Simulation summary

DFT-PBEsol run on cubic Na₂LiAlH₆ (sodium lithium aluminum hydride) (Fm3̄m, No. 225), -2% uniaxial strain along [110] finished: theoretical Eg^dir = 2.616 eV
DFT-PBE run on alpha-Sn (Fd3̄m, No. 227), at 4 GPa finished: electronic DOS g(EF) = 0.036 states/eV per atom
DFT-PBEsol run on tetragonal Hf₃Ti₂N₅ (hafnium titanium nitride) (I4/mmm, No. 139) finished: density of states within about 0.2 eV of the Fermi energy = 0.376 states/eV per atom
r²SCAN+rVV10 run on Fe7Co4Ni3 (P4/mmm) finished: magnetization M = 2.2 μB/atom
DFT-PBE run on chalcopyrite NaPN₂ (I4̄2d, No. 122), -0.8% biaxial strain in the (001) plane finished: theoretical VBM–CBM gap = 4.5 eV
DFT-PBEsol run on T1-phase NaNbO₃ (Cmcm, No. 63), -3% biaxial strain in the (001) plane finished: maximum first-shell bond length around sodium = 2.930 Å, εzz (z normal to the (001) plane) = 1.497 %
PBE+U run on orthorhombic TlCrF₅ (thallium chromium fluoride) (Pmn2₁, No. 31) finished: V/N = 16 Å3/atom
PET-MAD-S 1.6+D3(BJ) (machine-learned potential) run on hexagonal BiTeCl (P6₃mc, No. 186), +2% biaxial strain in the (0001) plane finished: elastic strain energy = 4.056 meV per atom, average in-plane stress (tensile positive) = 0.971 GPa
DFT-PBE run on orthorhombic Rb₂SnO₂ (rubidium tin oxide) (P2₁2₁2₁, No. 19) finished: V/N = 26 Å3/atom [measured: volume = 24.10 Å³/atom (diffraction)]
vdW-DF run on rhombohedral AgLuS₂ (silver lutetium sulfide) (R3̄m, No. 166), on the lattice of KLuS2 finished: hole effective mass (harmonic mean over directions) = 0.506 m_e
DFT-PBE run on trigonal MgCdSSe (P3m1, No. 156) finished: theoretical VBM–CBM gap = 1.4 eV
non-SCC DFTB (tight binding) run on quartz (SiO₂) (P3₂21, No. 154) finished: relative energy E_rel (reference: C2221 structure) = -6.42 meV per atom
DFT-PBEsol run on orthorhombic-I HfO2 (Pbca) finished: lattice constant a = 5.135 Å, unit-cell edge length b = 5.249 Å, c lattice constant = 10.07 Å, volumetric mass density = 10.30 g/cm^3, mean nearest-neighbour distance = 2.082 Å, closest interatomic contact involving hafnium = 2.041 Å [measured: a = 5.06, b = 10.017, c = 5.228 Å (diffraction, on the paper's own axes); HfO2 (phase not stated): density = 10.108 g/cm³ (X-ray diffraction)]
MEAM (force field) run on rhombohedral PdNi intermetallic (R3̄m, No. 166), -1.5% uniaxial strain along [11-20], other dimensions held finished: elastic strain energy = 2.878 meV per atom, applied uniaxial stress (σ > 0 for tension) = -4.814 GPa
LAK run on orthorhombic HfZrO₄ (hafnium zirconium oxide) (Pmmm, No. 47) (remark: doubtful: it includes the strain energy of another functional's geometry) finished: formation energy from the elements = -3.9 eV/atom
rev-vdW-DF2 run on rhombohedral B₂O₃ (R3̄c, No. 167), +2% biaxial strain in the (0001) plane finished: V/N = 10 Å3/atom [measured: unstrained B2O3 (P3121): volume = 9.05 Å³/atom (diffraction)]
HSEsol run on WMoSe₄ (tungsten molybdenum selenide), two-dimensional crystal, +2.25% uniaxial strain in its plane, at right angles to a shortest lattice vector, other dimensions held finished: ionization potential (IP) = 5.8 eV
DFT-r2SCAN run on orthorhombic ZrNbN₂ (zirconium niobium nitride) (Imma, No. 74) (remark: doubtful) finished: total-energy difference E − E(ordered P4/mmm) = -12.59 meV per atom
DFT (LDA) run on tetragonal BaCaPd₄Sb₄ (barium calcium palladium antimonide) (I4/mmm, No. 139), on the lattice of BaCaPd4As4 finished: density of states within about 0.2 eV of the Fermi energy = 0.304 states/eV per atom
DFT-PBEsol run on AgAuS (Cmcm) finished: lattice constant a = 4.461 Å, unit-cell edge length b = 7.172 Å, c lattice constant = 7.462 Å, volumetric mass density = 9.374 g/cm^3, mean nearest-neighbour distance = 2.387 Å [measured: AgAuS (petrovskaite): density = 9.44 g/cm³ (X-ray density)]
PBE+U run on KTl2CrF6 (Fm-3m) finished: magnetization M = 0.3 μB/atom
DFT-PBEsol run on rhombohedral In₅As₂Sb₃ (R3m, No. 160), at 1 GPa finished: V/N = 32 Å3/atom
DFT-r2SCAN run on monoclinic Zn₄Hg₂SeSTe₄ (C2, No. 5) finished: V/N = 28 Å3/atom
DFT-PBEsol run on hexagonal Y₂O₃ (P3̄m1, No. 164) finished: V/N = 13 Å3/atom [measured: Y2O3 (Ia-3): volume = 14.90 Å³/atom (295 K, diffraction)]
DFT-PBEsol run on rhombohedral Ga₆AlP₃As₄ (R3m, No. 160), -1.5% uniaxial strain along [11-20] finished: lattice constant a = 3.935 Å, c lattice constant = 67.68 Å, volumetric mass density = 4.645 g/cm^3, mean nearest-neighbour distance = 2.388 Å, shortest center-to-vertex distance in the Ga coordination polyhedron = 2.353 Å, maximum first-shell bond length around gallium = 2.448 Å
SCAN run on tetragonal HfZrTi₂O₈ (hafnium zirconium titanium oxide) (P422, No. 89), -1.5% uniaxial strain along [110] finished: CBM effective mass = 3.35 m_e
PET-MAD-S 1.6 (machine-learned potential) run on tetragonal KClF₄ (I4/mcm, No. 140) finished: softest optical mode frequency at q = 0 (negative if unstable) = 40.18 cm⁻¹
DFT-PBEsol run on Ga3PAs2 (P3m1), on the lattice of In3PAs2 finished: B0 = 20 GPa
PET-OMat-S (machine-learned potential) run on KYAu2Al2 (Cm) finished: shear modulus (VRH average) = 22.61 GPa, isotropic Young's modulus in the Voigt–Reuss–Hill (VRH) scheme = 60.10 GPa
DFT-PBEsol run on tetragonal La₂CH₂ (I4̄m2, No. 119) (remark: without LO-TO splitting) finished: highest-frequency Γ mode without LO–TO splitting = 1229 cm⁻¹
DFT-PBE run on cubic In₃GaP₄ (indium gallium phosphide) (P4̄3m, No. 215) finished: shear modulus (VRH average) = 34.84 GPa, isotropic Young's modulus in the Voigt–Reuss–Hill (VRH) scheme = 88.27 GPa, c11 = 94.21 GPa, c12 = 47.45 GPa, c44 = 45.53 GPa
PBEsol0 run on orthorhombic YScAl₂N₄ (yttrium scandium aluminum nitride) (Pmm2, No. 25) finished: theoretical Eg^dir = 2.677 eV